We ran MVS on TiCoNiAl (P4$_{2}$22, No. 93) and found that its calculated band gap E$_{g}$ is 0.0 eV.
We ran HSE06 on Y3ScGa4O12 (Pm) (on the lattice of Y3ScAl4O12) and found that its average nearest-neighbor distance is 1.971 Å and its mean distance d$_{avg}$ of the 6 nearest atoms from the Ga site is 1.934 Å.
When Sr$_{4}$Sb$_{2}$S (I4/mmm, No. 139) is calculated with r2SCAN, the volume is 37 Å³ per atom.
We ran MS-PBEl on Ag$_{3}$BrI$_{2}$ (Imm2, No. 44) and found that its electron band mass is 0.22 mₑ.
When NbSn$_{2}$Te$_{3}$SSe$_{2}$ (Cm, No. 8) is calculated with HSE06+D3(BJ), the density of states N(E) averaged over approximately E$_{F}$ ± 0.2 eV is 0.140 states/eV per atom.
When TiAlMo$_{5}$ (Fmm2, No. 42) is calculated with BEEF-vdW, the density of states N(E) averaged over approximately E$_{F}$ ± 0.2 eV is 0.753 states/eV per atom.
We ran r2SCAN on SiC (Pnnm, No. 58) and found that its bulk modulus is 210 GPa. Measurements on SiC (phase not stated) find a bulk modulus of 226 GPa (ceramic, ultrasonic pulse-echo).
We ran HSE06+D3(BJ) on C$_{5}$H$_{6}$N$_{2}$O$_{5}$ (P$\bar{1}$, No. 2) (+2.4% biaxial strain in the (001) plane, other dimensions held) and found that its electron band mass is 5.50 mₑ.
We ran HSE06 on KSiN$_{5}$O$_{2}$ (P2$_{1}$/c, No. 14) and found that its calculated band gap E$_{g}$ is 2.7 eV.
We ran SOGGA on B1 YSe and found that its calculated band gap E$_{g}$ is 0.0 eV. Measurements on it find a band gap of 0 eV (a metal, no gap).
We ran r2SCAN on Y$_{4}$AuZn (P4/mmm, No. 123) (-1.2% biaxial strain in the (001) plane) and found that its unit-cell parameter a is 3.528 Å, its c is 12.79 Å, its theoretical density is 6.446 g/cm³, its average nearest-neighbor distance is 3.061 Å, its shortest Zn–neighbor distance in the first coordination shell is 3.047 Å and its maximum distance from Zn to its first-shell neighbors is 3.047 Å.
We ran BEEF-vdW on Hf$_{2}$SnTe$_{6}$ (C2/m, No. 12) and found that its density of states N(E) averaged over approximately E$_{F}$ ± 0.2 eV is 0.379 states/eV per atom.
We ran PBEsol on Sr3NiN2O (P4/mmm) (-0.75% biaxial strain in the (001) plane) and found that its volume is 17 Å³ per atom.
We ran TM on IrPtSi2 (Pmc21) and found that its calculated band gap E$_{g}$ is 0.0 eV.
We ran HSE06 on Ag2GeTe3 (Cmc21) and found that its volume is 32 Å³ per atom.
We ran AM05 on Fe$_{3}$Pt (Pm$\bar{3}$n, No. 223) (spins 120° order) and found that its magnetization M is 0.0 μ_B/atom. Experiment gives Fe3Pt (Cu3Au (L1_2) type, ordered, Pm-3m) a saturation moment per atom of 2.2 μB (extrapolated to 0 K, magnetization).
We ran MACE-MPA-0 (machine-learned potential) on Ca2Ni6SnC (R-3m) and found that its E$_{form}$ is -0.2 eV atom⁻¹.
When C$_{20}$H$_{8}$Br$_{2}$Mn$_{2}$O$_{8}$S$_{2}$ (P$\bar{1}$, No. 2) is calculated with LDA+U (remark: doubtful), the directionally averaged hole effective mass (harmonic mean) is 4.839 mₑ.
When LiCrS$_{2}$ (P$\bar{3}$m1, No. 164) (on the lattice of LiCrSe2) is calculated with r2SCAN0, the maximum local spin moment is 3.178 μ_B. When unstrained LiCrS2 (P-3m1) is measured, the ordered moment is 2.26 μB (powder, for Cr, neutron diffraction).
We ran r2SCAN+D3(BJ) on WSSe (Cm, No. 8) and found that its mean distance d$_{avg}$ of the 6 nearest atoms from the W site is 2.468 Å.
We ran r2SCAN on RuAgF$_{6}$ (P$\bar{3}$1c, No. 163) (at 20 GPa) and found that its electron band mass is 1.81 mₑ.
We ran HSE06 on FeB-type TiSi (Pnma) (+2.4% shear strain between [001] and [100]) and found that its density of states N(E) averaged over approximately E$_{F}$ ± 0.2 eV is 0.209 states/eV per atom.
We ran HSE06+D3(BJ) on C$_{8}$H$_{6}$Cl$_{4}$ (P$\bar{1}$, No. 2) (remark: doubtful) and found that its directionally averaged hole effective mass (harmonic mean) is 4.824 mₑ.
We ran LDA on CBrAs (R3m, No. 160) (-1% biaxial strain in the (0001) plane) and found that its volume is 24 Å³ per atom.